Simulation summary

- Rb₂ZnGeSe₄ (I4̄2m): hybrid DFT (HSE06) lattice parameter along the a axis 8.357 Å, cell length c 6.659 Å
- Rh2O3(II)-type alumina, vanadium replacing Al, 12.5% V doping: hybrid DFT (HSE06) lattice parameter along the a axis 7.053 Å, length of lattice vector b 4.829 Å, cell length c 4.969 Å, average nearest-neighbor distance at the 6-coordinate dopant site 2.010 Å, volume change per atom 2.268 %
- Mo2Ru3Si3Ge2 (P2/m): DFT (r2SCAN) lattice parameter along the a axis 6.751 Å, length of lattice vector b 2.933 Å, cell length c 6.795 Å
- scandium oxychloride, Te replacing Cl (Te(Cl)) in a sheet, 1 out of 8: hybrid DFT (HSE06) lattice parameter along the a axis 3.499 Å, length of lattice vector b 3.942 Å, distance between the outermost atomic planes 6.039 Å, average nearest-neighbor distance at the 2-coordinate dopant site 2.947 Å, relative variation of the area per atom 0.704 %
- MgRh₄NiIn₂ (P4/mmm): DFT (r2SCAN) lattice parameter along the a axis 4.398 Å, cell length c 6.224 Å
- Mg₂Hf₂Ti (I4/mmm): DFT (r2SCAN) lattice parameter along the a axis 3.022 Å, cell length c 23.25 Å
- Zr₂IBr₅ (Amm2), Te replacing I (Te(I)), 1 out of 4: r2SCAN+D3(BJ) lattice parameter along the a axis 6.292 Å, length of lattice vector b 11.70 Å, cell length c 7.067 Å, average nearest-neighbor distance at the 2-coordinate dopant site 2.771 Å, volume change per atom -0.617 %
- Ca₂MgNi₂ (Immm): DFT (r2SCAN) lattice parameter along the a axis 4.146 Å, length of lattice vector b 5.674 Å, cell length c 8.886 Å, density 3.525 g cm⁻³, nearest-neighbor distance averaged over all atoms 2.661 Å, closest atom–atom distance 2.343 Å
- In₆GaPAs₆ (Imm2), Sn replacing In (Sn(In)) (site 4 of 6), 1 out of 12: DFT (r2SCAN) lattice parameter along the a axis 4.263 Å, length of lattice vector b 4.268 Å, cell length c 42.41 Å, average nearest-neighbor distance at the 4-coordinate dopant site 2.685 Å, volume change per atom 1.195 %
- Pd₂Ge₃ (Pnma), Co replacing Pd (Co(Pd)) (6-fold site), 6.25% Co doping: DFT (r2SCAN) lattice parameter along the a axis 16.75 Å, length of lattice vector b 3.215 Å, cell length c 6.313 Å, average nearest-neighbor distance at the 6-coordinate dopant site 2.380 Å, volume change per atom -1.309 %
- hP12-tungsten diboride, Mn replacing W (Mn(W)), 1 out of 16: DFT (r2SCAN) lattice parameter along the a axis 3.004 Å, cell length c 13.90 Å, average nearest-neighbor distance at the 10-coordinate dopant site 2.300 Å, volume change per atom -0.910 %
- VNbO₄ (C2/c): DFT (r2SCAN) lattice parameter along the a axis 6.543 Å, length of lattice vector b 10.24 Å, cell length c 4.856 Å
- Ba₄Ta₂O₉ (P6₃/m), Sn replacing Ta (Sn(Ta)), 1 out of 4: DFT (r2SCAN) lattice parameter along the a axis 6.109 Å, cell length c 16.60 Å, average nearest-neighbor distance at the 3-coordinate dopant site 2.005 Å, volume change per atom 0.898 %
- tin disulfide (I4₁/amd): DFT-PBEsol lattice parameter along the a axis 7.319 Å, cell length c 10.34 Å
- stannite Cu₂HgGeS₄ (I4̄2m), Te replacing Cu (Te(Cu)), 1 out of 10: DFT (r2SCAN) lattice parameter along the a axis 5.575 Å, cell length c 10.58 Å, volume change per atom 3.228 %
- InSiTe3 (P-31m): r2SCAN+D3(BJ) lattice parameter along the a axis 7.074 Å, cell length c 7.216 Å
- Hf2Ni3Cu4 (C2/m): DFT (r2SCAN) lattice parameter along the a axis 4.735 Å, length of lattice vector b 8.168 Å, cell length c 6.287 Å, density 11.17 g cm⁻³, nearest-neighbor distance averaged over all atoms 2.485 Å, lattice parameter β (conventional cell) 105.7 degrees
- Ag₂SnGeTe₄ (Fmm2): DFT (r2SCAN) lattice parameter along the a axis 8.603 Å, length of lattice vector b 10.26 Å, cell length c 11.82 Å
- NbW2Mo5 (I4/mmm): DFT (r2SCAN) lattice parameter along the a axis 6.342 Å, cell length c 6.336 Å, density 12.25 g cm⁻³, nearest-neighbor distance averaged over all atoms 2.745 Å, mean interatomic distance between niobium and its 8 nearest neighbouring atoms 2.745 Å
- La₂Mn₂O₃Se₂ (I4/mmm): DFT-PBEsol (remark: not the ground state) lattice parameter along the a axis 4.031 Å, cell length c 18.70 Å, density 6.488 g cm⁻³, nearest-neighbor distance averaged over all atoms 2.321 Å, closest atom–atom distance 2.015 Å; vs experiment: a = 4.129, c = 18.781 Å (powder, 12 K, combined X-ray/neutron Rietveld refinement)
- RhPd₄Ni₄ (I4/mmm): DFT (r2SCAN) lattice parameter along the a axis 8.007 Å, cell length c 3.672 Å, density 10.77 g cm⁻³, nearest-neighbor distance averaged over all atoms 2.599 Å, closest atom–atom distance 2.598 Å
- calcium molybdate (C2/m), Lu replacing Ca (Lu(Ca)) (site 1 of 2), 1 out of 4: DFT-PBEsol lattice parameter along the a axis 10.98 Å, length of lattice vector b 9.837 Å, cell length c 7.434 Å, average nearest-neighbor distance at the 6-coordinate dopant site 2.228 Å, volume change per atom -2.570 %
- PdCoGe (P4/nmm): DFT (r2SCAN) lattice parameter along the a axis 3.593 Å, cell length c 6.300 Å, density 9.718 g cm⁻³, nearest-neighbor distance averaged over all atoms 2.400 Å, mean interatomic distance between cobalt and its 8 nearest neighbouring atoms 2.453 Å
- Hf₃PtS₈, two-dimensional (2D) nanosheet: hybrid DFT (HSE06) lattice parameter along the a axis 3.621 Å, length of lattice vector b 12.25 Å, distance between the outermost atomic planes 3.002 Å